DFT results

Experiment gives unstrained PdSe2 (Pbca) a volume of 21.20 Å³/atom (diffraction). According to rev-vdW-DF2, palladium diselenide (Pa3̄) (+3% biaxial strain in the (010) plane) has a volume of 20.6 Å³ per atom.
According to DFT-PBE, CdHgZnTe₃ (Cm) has a volume of 34.0 Å³ per atom.